Calculated properties

compound	space group	functional	remark	highest Γ-point phonon frequency [cm-1]	experiment
SrNi4O8	R-3m	r²SCAN+U	without LO-TO splitting	653	-
magnesium dimolybdate	P2_1/c, No. 14	DFT-HSE06	without LO-TO splitting	1064	-
ilmenite-type MgSnO3	R-3	DFT-r2SCAN	without LO-TO splitting	640	-
Ca2MoO4	Pbca, No. 61	DFT-HSE06	without LO-TO splitting	746	-
BaCu3O4	Cmmm	r²SCAN+U	without LO-TO splitting	612	-
Ba3La4O9	R3, No. 146	DFT-HSE06	without LO-TO splitting	600	-
LaGeSbO6	P312, No. 149	DFT-r2SCAN	without LO-TO splitting	704	-
PbNiIO6	P312, No. 149	DFT-HSE06	without LO-TO splitting	712	-
B-Nb2O5	C2/c	DFT-HSE06	without LO-TO splitting	966	highest zone-centre phonon = 935 cm⁻¹ (B, 298 K)
A-type lanthanum(III) oxide	-	DFT-HSE06	without LO-TO splitting	449	highest zone-centre phonon = 408 cm⁻¹ (single crystal, Raman spectroscopy)
tetragonal strontium tungstate	-	r²SCAN+U	without LO-TO splitting	932	highest zone-centre phonon = 921 cm⁻¹ (room-temperature Raman scattering)
Ca2V3O8	C2/m, No. 12	DFT-HSE06	without LO-TO splitting	743	-